[PBE] WMoGeSi3 (space group Amm2), (010) surface, 9.2 Å film: work function = 4.32 eV
[PBEsol] Cu2GaAlO4 (space group P-3m1), neutral Al vacancy, 32-atom cell: mean outward shift of the defect site's first shell of neighbours = 0.156 Å, largest shift of a host atom = 0.159 Å
[PBEsol] Hf3TiC4 (space group Pmmm), W substituting for Ti, 1 in 4: density of states within about 0.4 eV of the Fermi level = 0.197 states/eV per atom
[PBEsol] magnesium zinc oxide (MgZn2O3) (space group P31m), neutral zinc vacancy (site 2 of 2), simulation box of 36 atoms (remark: doubtful: the moment doesn't fit the electron count, so bands are partly filled on this k-mesh): calculated widest gap near the Fermi level = 1.660 eV, calculated gap between filled and empty levels = 0.000 eV [observed: MgZn2O3 (alloy, P63mc): band gap 3.99 eV (film, optical transmission)]